{"formula": "BeHg4Se5", "sg": "No. 82", "case": "-1% (001) biaxial strain", "xc": "PBEsol", "elastic strain energy [meV per atom]": 0.847, "avg. in-plane stress (+ = tension) [GPa]": -0.529}
{"formula": "Ba3In2O5Se", "sg": "No. 123", "xc": "r2SCAN", "mean atomic volume [Å3/atom]": 19.0}
{"formula": "VTa2NbC4", "sg": "No. 65", "xc": "HSE06", "electronic DOS in a window of about ±0.2 eV centered on the Fermi energy [states/eV per atom]": 0.314}
{"formula": "Ag2Ga2SeSTe2", "sg": "No. 5", "case": "+0.5% (001) biaxial strain", "xc": "evGW0@r2SCAN", "computed minimum vertical band gap [eV]": 1.416}
{"formula": "Ba2Y2O5", "sg": "C2/m", "xc": "r2SCAN", "computed bandgap energy [eV]": 3.35}
{"formula": "ThOHF", "sg": "R-3m", "xc": "HSE06+D3(BJ)", "computed minimum vertical band gap [eV]": 5.818, "hole effective mass (harmonic mean over directions) [m₀]": 1.143, "shear modulus (VRH average) [GPa]": 27.19, "E_Hill [GPa]": 72.27, "single-crystal elastic constant C11 [GPa]": 244.7, "single-crystal elastic constant C12 [GPa]": 116.2}
{"formula": "SrBO3", "sg": "No. 1", "case": "fixed BaBO3 cell", "xc": "r2SCAN", "computed minimum vertical band gap [eV]": 4.539}
{"formula": "Zn2Sn3O8", "sg": "No. 12", "xc": "HSE06", "mean atomic volume [Å3/atom]": 12.4}
{"formula": "CdSiP2", "sg": "I-42d", "xc": "PBEsol", "formation energy from the elements [eV/atom]": -0.21, "measured": "formation enthalpy -0.2819 eV/atom"}
{"formula": "SrPb2Bi", "sg": "No. 123", "case": "+1.6% (110) biaxial strain", "xc": "LDA", "remark": "doubtful", "electronic DOS in a window of about ±0.2 eV centered on the Fermi energy [states/eV per atom]": 0.560}
{"formula": "Ag2AuIn", "sg": "P4/mmm", "xc": "r2SCAN", "mean atomic volume [Å3/atom]": 18.4}
{"formula": "Sr4Zn", "sg": "No. 139", "xc": "r2SCAN", "electronic DOS in a window of about ±0.2 eV centered on the Fermi energy [states/eV per atom]": 0.968, "shear modulus (VRH average) [GPa]": 10.11, "E_Hill [GPa]": 25.04, "single-crystal elastic constant C11 [GPa]": 35.27, "single-crystal elastic constant C12 [GPa]": 2.06, "single-crystal elastic constant C13 [GPa]": 10.01}
{"formula": "Mg4HgZnO6", "sg": "C2/m", "xc": "r2SCAN+D3(BJ)-ATM", "remark": "doubtful", "hole effective mass (harmonic mean over directions) [m₀]": 3.401}
{"formula": "WIr", "sg": "P4/mmm", "xc": "PBEsol", "mean atomic volume [Å3/atom]": 14.8, "measured": "WIr (Pmma): volume 14.78 Å³/atom (diffraction)"}
{"formula": "MgZn3Si2O8", "sg": "Cm", "xc": "r2SCAN+D4", "mean atomic volume [Å3/atom]": 8.8}
{"formula": "Ge3Si", "sg": "No. 115", "case": "pressurized to 4 GPa", "xc": "PBEsol", "frequency of the lowest Γ-point optical mode (negative values denote imaginary frequencies) [1/cm]": 70.93}
{"formula": "Sc4PSe3", "sg": "Pm-3m", "case": "-1% biaxial strain in the (111) plane", "xc": "HSE06", "frequency of the lowest Γ-point optical mode (negative values denote imaginary frequencies) [1/cm]": 79.37}
{"formula": "TiAgCu2", "sg": "No. 225", "xc": "r2SCAN", "ρ [g/cm³]": 8.400, "mean NN distance [angstrom]": 2.628, "a-axis lattice constant [angstrom]": 6.070, "average distance from the Ag site to its 12 nearest neighbors [angstrom]": 2.764}
{"formula": "LaAuS2", "sg": "No. 11", "case": "+1.2% [100] uniaxial strain", "xc": "PBEsol", "mean atomic volume [Å3/atom]": 30.5}
{"formula": "RbPtO6I", "sg": "No. 149", "case": "+0.8% (11-20) biaxial strain", "xc": "r2SCAN", "computed minimum vertical band gap [eV]": 2.578}
{"formula": "ZrNbSi2As2", "sg": "No. 99", "xc": "r2SCAN", "mean atomic volume [Å3/atom]": 17.1}
{"formula": "RbAgZnS2", "sg": "No. 15", "xc": "r2SCAN", "frequency of the lowest Γ-point optical mode (negative values denote imaginary frequencies) [1/cm]": 33.32, "mean high-frequency relative permittivity": 5.173, "long-wavelength index of refraction (isotropic average)": 2.275}
{"formula": "BS", "sg": "Fmm2", "xc": "HSE06+D3", "mean atomic volume [Å3/atom]": 13.7}
{"formula": "K2Cd2OSe2", "sg": "No. 12", "case": "-1.5% (010) biaxial strain", "xc": "evGW@r2SCAN", "computed bandgap energy [eV]": 2.97}
{"formula": "YbMn2Sb2", "sg": "No. 164", "xc": "r2SCAN", "electronic DOS in a window of about ±0.2 eV centered on the Fermi energy [states/eV per atom]": 1.355, "largest atomic spin magnetic moment [μ_B]": 4.205, "measured": "ordered moment 3.6 μB (trigonal CaAl2Si2-type, for Mn, neutron diffraction)"}
{"formula": "FrInO2", "sg": "No. 122", "case": "+2% [100] uniaxial strain", "xc": "SCAN+rVV10", "mean atomic volume [Å3/atom]": 21.4}
{"formula": "Nb3CrC4", "sg": "No. 221", "case": "-2% (001) biaxial strain", "xc": "PBEsol", "remark": "without LO-TO splitting", "highest optical phonon frequency at Γ [1/cm]": 686}
{"formula": "SrCa2Sb2", "sg": "No. 164", "xc": "mBEEF", "effective mass of electrons [m₀]": 0.65}
{"formula": "Zr2Mo", "sg": "No. 12", "xc": "PET-OMat-S (machine-learned potential)", "mean atomic volume [Å3/atom]": 20.4}
{"formula": "SrCO3", "sg": "R3m", "xc": "HSE06", "Debye temperature from elastic wave velocities [K]": 404.9}
{"formula": "CoMoF6", "sg": "No. 148", "xc": "HSE06", "remark": "not the ground state", "largest atomic spin magnetic moment [μ_B]": 2.758}
{"formula": "BaNa2SnS2Se2", "sg": "C2", "xc": "PBEsol", "ρ [g/cm³]": 3.947, "mean NN distance [angstrom]": 2.619, "a-axis lattice constant [angstrom]": 10.87, "length of lattice vector b [angstrom]": 7.423, "lattice constant c [angstrom]": 7.431, "lattice angle β of the conventional cell [deg]": 132.7}